Calculated properties

formula & symmetry & system & method & remark & work function [eV] & expt. \\
\hline
rhombohedral GeSiCSn (11$\bar{2}$0) surface & R3m, rhombohedral & 5.6-Å-thick slab & GGA-PBE & - & 4.77 & - \\
WTa & - & (100)-oriented slab, ~11 Å thick, outermost Ta replaced by Ti & r²SCAN & - & 3.77 & - \\
SnZnSe2 & R3m & sheet, 3 layers & revPBE+D3(BJ) & doubtful & 3.84 & - \\
orthorhombic CoVSi (010) surface & Pnma, orthorhombic & 3.5-Å-thick slab & GGA-PBEsol & - & 4.71 & - \\
orthorhombic InB$_2$P$_3$ (100) surface & Imm2, orthorhombic & 5.1-Å-thick slab & LDA & - & 5.36 & - \\
cubic PbAg (110) surface & Pm$\bar{3}$m, cubic & 12.9-Å-thick slab & GGA-PBE & - & 3.91 & - \\
2H-Ag (11$\bar{2}$0) surface & - & 8.8-Å-thick slab & LDA & - & 4.56 & Ag (Fm-3m): work function 4.6 eV (electrode layer, UPS) \\
W$_2$Ta & - & (10$\bar{1}$0)-oriented slab, film thickness ~8 Å, {211}-oriented with respect to the parent cubic axes, Nb in place of the outermost W & GGA-PBEsol & - & 3.65 & - \\
tetragonal Pt$_3$Ir (110) surface & P4/mmm, tetragonal & 7.9-Å-thick slab & GGA-PBE & - & 5.58 & - \\
BiSb$_3$Se$_4$Te$_2$ & - & Br atom occupying a Se lattice site (site 4 of 4) in a sheet, site fraction 1/8 & GGA-PBEsol & doubtful & 4.62 & - \\
TiSi & - & (010)-oriented slab, ~8 Å thick, outermost Ti replaced by Ta & GGA-PBE & - & 3.88 & - \\
β-PbLi (110) surface & - & 14.9-Å-thick slab & PBE+D3 & - & 3.56 & - \\
rhombohedral BiYSSe$_2$ & R3m, rhombohedral & two-dimensional (2D) nanosheet, 3-layer & PBE+D3(BJ) & doubtful & 4.19 & - \\
ordered InTe$_{0.5}$Se$_{0.5}$ & - & Br atom occupying a Te lattice site in a sheet, site fraction 1/9 & GGA-PBEsol & doubtful & 3.72 & - \\
cubic YB$_{12}$ (001) surface & Fm$\bar{3}$m, cubic & 11.2-Å-thick slab & GGA-PBE & - & 5.25 & YB12 (Fm-3m): work function 4.59 eV (298 K) \\
tetragonal VTaC$_2$ (110) surface & P4/mmm, tetragonal & 8.6-Å-thick slab & GGA-PBEsol & - & 3.92 & - \\
PtNiGe2 & P21/m & (010) surface, 5.4 Å film & GGA-PBEsol & - & 4.73 & - \\
ThCr2Si2-type Pd$_2$BaAs$_2$ (100) surface & - & 6.7-Å-thick slab & LDA & - & 3.68 & - \\
Al & - & (0001)-oriented slab, ~12 Å thick, outermost Al replaced by In & LDA & - & 3.91 & - \\
ZrLi & P4/nmm & (100) surface, 6.0 Å film & GGA-PBE & - & 3.15 & - \\
monoclinic ordered TiSi$_{0.5}$Ge$_{1.5}$ (100) surface & C2, monoclinic & 8.6-Å-thick slab & GGA-PBE & - & 4.06 & - \\
Ti2CN & Pmmn & (010) surface, 4.2 Å film & GGA-PBE & - & 3.09 & - \\
orthorhombic CuCoSi$_2$ (010) surface & Pmc2$_1$, orthorhombic & 5.7-Å-thick slab & WC & - & 3.94 & - \\
rhombohedral Ni$_3$TeP$_3$Cl$_3$ & R3, rhombohedral & two-dimensional (2D) nanosheet, 2-layer & LDA & doubtful & 4.27 & - \\
3R-NbSe$_2$ & R3m, rhombohedral & two-dimensional (2D) nanosheet, 2-layer & GGA-PBEsol & doubtful: the result may have an error that comes from the set-up or the analysis & 5.61 & NbSe2 (P63/mmc): work function 5.9 eV \\
PdNi & P-6m2 & (11-20) surface, 5.3 Å film & r²SCAN & - & 4.59 & - \\
cubic TiC (110) surface & - & 9.2-Å-thick slab & GGA-PBE & - & 3.77 & work function 3.7 eV ((110) face) \\
AlB2-type CrB$_2$ (11$\bar{2}$0) surface & P6/mmm, hexagonal & 7.4-Å-thick slab & LDA & - & 5.81 & CrB2 (P6/mmm): work function 3.36 eV \\
Bi$_2$Sb$_2$S$_3$Te$_3$ & - & Sn atom occupying a Bi lattice site in a sheet, site fraction 1/4 & HSEsol & doubtful & 5.29 & - \\
orthorhombic Fe$_2$Ru (100) surface & Fmmm, orthorhombic & 5.7-Å-thick slab & GGA-PBEsol & - & 3.91 & - \\
MnFe2Si & Fm-3m & (110) surface, 5.8 Å film & LDA & - & 5.12 & - \\
tetragonal NiCoFe (100) surface & I4mm, tetragonal & 6.1-Å-thick slab & GGA-PBEsol & - & 4.46 & - \\